DFT results

ordered Ag2GaBSe3.875S0.125 in P1, #1 | hybrid DFT (HSE06) | atomic volume: 22.0 Å3/atom
Ruddlesden-Popper Ba2SnO4 in I4/mmm | r2SCANh | atomic volume: 16.3 Å3/atom; vs expt.: volume 16.17 Å³/atom (diffraction)
Mg2Cd3In6 in P-1, #2 | DFT (r2SCAN) | atomic volume: 23.8 Å3/atom
quadruple perovskite SmCu3Mn4O12 in Im-3, #204 | DFT (r2SCAN) | atomic volume: 9.6 Å3/atom
ordered Mg0.25Cd0.25Zn0.5Te in I-4, #82 | DFT (r2SCAN) | atomic volume: 31.5 Å3/atom
Cu16SbP15N32 in I-4, #82 | r2SCANh | atomic volume: 9.7 Å3/atom
L12 Mn3Sb in Pm-3m, #221 | DFT (r2SCAN) | atomic volume: 16.3 Å3/atom
ZrTi5ON5 in Cm, no spin | DFT (r2SCAN) | atomic volume: 10.0 Å3/atom
KNdTe4 in P4/nbm, #125 | hybrid DFT (HSE06) | atomic volume: 35.6 Å3/atom; vs expt.: volume 34.78 Å³/atom (diffraction)
Na3NiF6 in P21/c | r2SCAN+rVV10 | atomic volume: 11.8 Å3/atom; vs expt.: volume 12.11 Å³/atom (diffraction)
Y2SiTe in R-3m | HSE06+D3 | atomic volume: 26.0 Å3/atom
Cs12Pb11ZnBr24Cl12 in C2/m, #12, spin-unpolarized | HSEsol | atomic volume: 35.6 Å3/atom